Y2CuTe (space group P21/m), Li substituting for Cu, 1 in 8 by r2SCAN -> DOS near E_F (about ±0.4 eV) 0.641 states/eV per atom
β-potassium tetrahydridoborate, (100) facet, 7.0-Å-thick slab by HSE06 -> film thickness (nucleus to nucleus) 6.584 Å, shortest interatomic contact 1.221 Å
BeP2 (space group C2/c), Mg substituting for P (site 2 of 5), 1 in 32 by r²SCAN+rVV10 -> total magnetic moment per cell 0.994 Bohr magnetons, largest local spin magnetic moment μ_spin 0.081 Bohr magnetons
Na2AgCl3 (space group C2/m), Pb replacing Ag, 1 in every 5 substituted by PBEsol (remark: doubtful: it relaxed to a cell whose proportions differ from the given one's by over 8%) -> theoretical largest gap near E_F 2.538 eV, theoretical gap between the highest occupied and lowest unoccupied levels 0.000 eV
cubic FeV2O4, Mn replacing vanadium, 1 in every 8 substituted by HISS -> total magnetic moment per cell 2 Bohr magnetons, largest local spin magnetic moment μ_spin 3.744 Bohr magnetons
Cr3Si-type Nb3Rh, Sb replacing Nb, 1 in every 24 substituted by HSE06 -> DOS near E_F (about ±0.4 eV) 0.560 states/eV per atom
Ag3ZnIn3 (space group P6_3/mmc), (0001) facet, 8.9-Å-thick slab by r2SCAN -> surface formation energy 0.74 J/m^2
Pb3SnTe4 (space group Cmmm), neutral Te vacancy defect (next to 5 Pb and 1 Sn), vs. pure elements, 32 atoms/cell by r²SCAN+rVV10 -> ΔE_f 2.43 eV
Zr8CN7 (space group P4/mmm) by HSEsol -> DOS near E_F (about ±0.4 eV) 0.257 states/eV per atom
CsPb2Cl5 (space group Immm) by PBEsol -> compression modulus 25 GPa; vs experiment: CsPb2Cl5 (tetragonal layered, I4/mcm): bulk modulus 13.1 GPa (single crystal, 300 K, high-pressure single-crystal X-ray diffraction)
Mg2AuZn3 (space group R-3m), Cd replacing Mg, 1 in every 8 substituted by r²SCAN+SOC (remark: doubtful: it includes the strain energy of another functional's geometry) -> substitution energy 0.51 eV
Mg2Pb3S3Se2 (space group R-3m) by PBEsol (remark: without LO-TO splitting) -> ω_max(Γ) 294 cm^-1